DFT-PBEsol gives Ga replacing B (Ga_B) in hexagonal rhenium diboride (1 in every 16 substituted) a density of states within about 0.4 eV of the Fermi level of 0.216 states/eV per atom.
DFT-PBEsol gives a (0001) slab of Co2 Mn1 (space group P-3m1, No. 164) (slab thickness = 11.9 Å) (remark: doubtful) a surface energy of 2.6 J/m2.
DFT-PBE gives a neutral In-on-Y antisite (In_Y) (site 1 of 2) in In1 N6 Sc3 Y2 (space group Cm, No. 8) (24-atom supercell, referenced to the pure elements) (remark: doubtful: it includes the strain energy of another functional's geometry) a formation energy of 4.1 eV.
DFT (LDA) gives a two-dimensional structure of Mo2 S2 Se1 Te1 (space group Cm, No. 8) (layer number N = 1) (remark: doubtful) an ionization potential of 5.1 eV.
PBE+D3 gives lead metasilicate (space group Pm-3m, No. 221) a volume of 10 Å³/atom. Experimentally, PbSiO3 (P2/c) has a volume of 14.93 Å³/atom (diffraction).
DFT-PBEsol predicts that a (10-10) slab of mercury sulfide (space group P6₃mc, No. 186) (slab thickness = 7.2 Å) has an ionization potential of 5.0 eV. Experimentally, HgS (phase not stated) has an ionisation energy of 5.9 eV (photoelectric threshold).
r²SCAN+rVV10 gives a two-dimensional structure of Al3 In3 Se4 Te2 a hole mass (harmonic mean over directions) of 0.282 m_e.
revTPSS gives a neutral missing Si atom (v_Si) (site 1 of 11) in Ge1 Si11 (space group P3m1, No. 156) (calculated in a cell of 48 atoms) a calculated widest gap near the Fermi level of 0.485 eV and a calculated gap between filled and empty levels of 0.485 eV.
PET-MAD-S 1.6 (machine-learned potential) gives a (11-20) slab of C2 Hf1 Si1 (space group R3m, No. 160) (slab thickness = 8.2 Å) a surface energy of 1.6 J/m2.
DFT-PBEsol gives a neutral O interstitial in ZrTaB4 (space group P6/mmm) (24-atom cell) a largest shift of a host atom of 0.220 Å.
revTPSS predicts that a (100) slab of mixed-valence perovskite CsAuBr₃ (slab thickness = 7.9 Å) has an electron affinity of 4.9 eV.
DFT-PBE predicts that a (010) slab of Ge1 Si1 Ti1 (space group Fdd2, No. 43) (slab thickness = 10.8 Å) has a density of states within about 0.2 eV of the Fermi level of 0.644 states/eV per atom.
DFT-PBEsol gives the (010) surface of CoFe (space group Cmmm) (8.0 Å film) a density of states within about 0.2 eV of the Fermi level of 0.886 states/eV per atom, a spin polarisation near the Fermi level of -68.42 % and a largest spin moment on one atom of 2.837 μB.
DFT-PBE predicts that Ge1 Si3 (space group Cc, No. 9) has a lattice constant a of 9.534 Å, a lattice constant b of 6.759 Å, a lattice constant c of 6.754 Å, a density of 3.377 g/cm³, a mean distance to the nearest neighbour of 2.371 Å and a β of the conventional cell of 134.9 °.
r²SCAN+D4 predicts that a (11-20) slab of Hg1 Te2 Zn1 (space group R3m, No. 160) (slab thickness = 11.1 Å) (remark: doubtful: it includes the strain energy of another functional's geometry) has a surface energy of 0.3 J/m2.
DFT-PBE gives Sb substituting for Sn in SnSi3 (space group P3m1) (1 in 9) (remark: doubtful) a net spin moment of the cell of 0.482 μB and a largest spin moment on one atom of 0.007 μB.
PW91 gives Cu5 In3 O4 (space group P2, No. 3) (remark: doubtful: it includes the strain energy of another functional's geometry) a formation energy of -0.5 eV/atom.
HSE06@PBE predicts that defect chalcopyrite CdGa2Se4 (space group I-4) has a calculated widest gap near the Fermi level of 2.263 eV and a calculated gap between filled and empty levels of 2.263 eV. In the lab, CdGa2Se4 (I-4) shows a band gap of 2.43 eV (defect chalcopyrite, 298 K).
PW91 predicts that a two-dimensional structure of Mo1 O8 V2 (remark: doubtful) has an ionization potential of 8.5 eV.
r²SCAN+D3(BJ) gives rhombohedral antimony triiodide (space group R-3, No. 148) a calculated smallest direct gap of 2.290 eV. When it is measured, the band gap is 2.3 eV.
DFT (LDA) gives B1 Sc3 Tl1 (space group Pm-3m, No. 221) (remark: doubtful: differences from other cells or methods may come from unequal k-meshes, smearings or other settings) a highest zone-centre vibration of the computed cell of 528.8 cm⁻¹.
PET-OMAD-S (machine-learned potential) predicts that a neutral Se-on-S antisite (Se_S) (next to 3 Ta) in Mo1 S2 Se2 Ta1 (space group P3m1, No. 156) (24-atom supercell, referenced to the pure elements) (remark: doubtful: it includes the strain energy of another functional's geometry) has a formation energy of 0.5 eV.
DFT-PBE gives FeSb2 (space group Pnnm) (remark: doubtful: it includes the strain energy of another functional's geometry) a formation energy of 0.0 eV/atom. Experiment gives it a formation enthalpy of -0.0522 eV/atom (298 K).
DFT-PBEsol gives Al3 As2 P1 (space group P3m1, No. 156) a lattice constant a of 3.967 Å and a lattice constant c of 9.718 Å.